DFT results

GGA-PBEsol run on tetragonal niobium arsenide (NbAs) (space group I4_1md), +2.4% (001) biaxial strain, out-of-plane dimension fixed finished: calculated electronic band gap = 0.00 eV [measured: unstrained NbAs (I41md): band gap 0 eV (a metal, no gap)]
GGA-PBE run on orthorhombic tantalum pentoxide (Ta2O5) (space group Pmmn), (010)-plane biaxial strain: -1.5% finished: volume per atom = 13.9 A^3/atom [measured: unstrained Ta2O5 (Pmmm): volume 12.73 Å³/atom (diffraction)]
r2SCANh run on orthorhombic SnSiO4 (space group Cmmm), (001)-plane biaxial strain: -1% finished: calculated E_g (direct) = 3.998 eV
MACE-MPA-0 (machine-learned potential) run on Ni2GeSi (space group Pmc21), +1% biaxial strain in the (010) plane finished: volume per atom = 13.0 A^3/atom
GGA-PBE run on Ga2PSb (space group P-4m2), -1.2% biaxial strain in the (001) plane finished: volume per atom = 24.8 A^3/atom
LDA run on cubic CdZnGa4O8 (space group F-43m) (remark: doubtful) finished: harmonic average of the effective mass of holes over crystal directions = 2.073 m₀
GGA-PBEsol run on AlCo (space group Pm-3m), on the lattice of TiCo finished: magnetic moment per atom = 0.00 μ_B/atom
HSE06@PBE run on monoclinic Al2GaP3 (space group Cc), (001)-plane biaxial strain: +3% finished: calculated E_g (direct) = 2.372 eV
r2SCAN+rVV10 run on monoclinic Sn8SSe4Te3 (space group Pm) (remark: doubtful) finished: electron band mass = 0.19 m₀
GGA-PBE run on monoclinic Sc4GaN5 (space group C2/m) finished: harmonic average of the effective mass of holes over crystal directions = 0.441 m₀, G_VRH = 128.2 GPa, Young's modulus (Voigt–Reuss–Hill average) = 315.9 GPa, Poisson's ratio (Voigt–Reuss–Hill average) = 0.232, longitudinal sound velocity v_l (polycrystalline) = 8.799 km s⁻¹
PBE+D3(BJ) run on InPS2Te2 (space group C2), -2% biaxial strain in the (001) plane finished: cell length a = 8.404 Å, lattice parameter c = 5.707 Å, mass per unit volume = 4.495 g cm⁻³, average nearest-neighbor distance ⟨d_NN⟩ = 2.308 Å, shortest center-to-vertex distance in the Te coordination polyhedron = 2.518 Å, longest Te bond length in the first coordination shell = 2.776 Å
AM05 run on monoclinic In2GaAs3 (space group Cm), atomic ordering with Cm symmetry (remark: doubtful: it includes the strain energy of another functional's geometry) finished: formation energy from the elements = -0.23 eV atom⁻¹
HSE06@PBE run on Ge3Si7 (space group Cm), +1.2% uniaxial strain along [100] finished: calculated E_g (direct) = 1.297 eV
RPBE run on zinc blende SiGe finished: calculated electronic band gap = 0.81 eV [measured: Si0.5Ge0.5 (alloy, amorphous): optical gap 1.43 eV (film, hydrogenated a-Si,Ge:H, about 50 at.% Ge, magnetron sputtered, Tauc plot)]
GGA-PBE run on orthorhombic SiSn (space group Pmma), (001)-plane biaxial strain: +0.75% finished: lowest optical-branch frequency at the BZ center (negative for an imaginary mode) = 58.33 cm-1
r²SCAN run on hexagonal Co4SiGe (space group P-6m2) finished: formation energy from the elements = -0.04 eV atom⁻¹
GGA-PBEsol run on rhombohedral nickel orthotellurate (Ni3TeO6) (space group R3) (remark: doubtful: the gap is so narrow that the bands may be inverted) finished: electron band mass = 0.46 m₀
revPBE run on Fe2PtNiB2 (space group Fmm2) finished: density of states within about 0.2 eV of the Fermi energy = 0.691 states/eV per atom, electron spin polarization in an energy window around E_F = -31.77 %, largest local spin magnetic moment μ_spin = 2.207 μB
optB88-vdW run on SnReS4 (space group P-6m2), +1.5% uniaxial strain along [1-100] finished: calculated electronic band gap = 0.00 eV
r²SCAN run on orthorhombic bismuth tungstate (Bi2WO6) (space group Cmce), uniaxial strain ε = +2% along [001] finished: volume per atom = 13.5 A^3/atom [measured: unstrained Bi2WO6 (Pca21): volume 13.53 Å³/atom (296 K, diffraction)]
LDA run on hexagonal Pd4GeGa (space group P-6m2) finished: density of states within about 0.2 eV of the Fermi energy = 0.425 states/eV per atom
MACE-MPA-0 (machine-learned potential) run on tetragonal SnMgO2 (space group P4mm) (remark: doubtful: it includes the strain energy of another functional's geometry) finished: formation energy from the elements = -1.89 eV atom⁻¹
r²SCAN run on perovskite KNiF3 (space group Pm-3m) finished: largest local spin magnetic moment μ_spin = 1.727 μB [measured: ordered moment 2.2 μB (perovskite, for Ni)]
PBE+D3(BJ) run on trigonal ZrPtS2Se2 (space group P3m1) finished: formation energy from the elements = -0.99 eV atom⁻¹